{"formula": "CuSiO3", "sg": "Pnma", "case": "start: r²SCAN", "xc": "G0W0@r2SCAN", "G0W0 quasiparticle band gap (r2SCAN starting point) [eV]": 3.31, "spin-conserving Eg^dir (G0W0/r²SCAN) [eV]": 3.60, "energy separation between spin-up and spin-down conduction band edges from one-shot GW on r2SCAN [eV]": 0.00, "valence band edge spin splitting (G0W0 on r2SCAN) [eV]": 0.00, "lab value": "CuSiO3 (dehydrated dioptase, R-3): band gap 3.52 eV (powder, 300 K, UV-VIS reflectance)"}